Simulation summary

cubic BaZrO3 (Pm-3m) was studied in MS2, where its isotropic shear modulus equals 99.3 GPa, its isotropic Young's modulus equals 247 GPa, its isotropic Poisson's ratio equals 0.245, its elastic stiffness c11 equals 319 GPa, its elastic stiffness c12 equals 83.2 GPa and its elastic stiffness c13 equals 83.2 GPa. When BaZrO3 (Pm-3m) is measured, the shear modulus is 103 GPa (cubic perovskite), the Young's modulus is 240.5 GPa (polycrystal, 96% dense, 298 K) and the Poisson's ratio is 0.237 (polycrystal, 96% dense, 298 K).

L12 NbRh3 was studied in PBE0, where its elastic stiffness c33 equals 479 GPa, its elastic stiffness c44 equals 203 GPa and its elastic stiffness c66 equals 203 GPa.

Within HSEsol, DyFeO3 (Pnma) is found to have a ΔEf of -2.86 eV atom⁻¹. Experimentally, it has a formation enthalpy of -1379 kJ/mol (compiled experimental thermochemistry).

Within GGA-PBE, TlAsS2 (P21/c) is found to have a unit-cell parameter a of 6.322 angstrom, a unit-cell edge length b of 11.655 angstrom, a unit-cell edge length c of 13.087 angstrom and a lattice parameter β of 105.76 deg.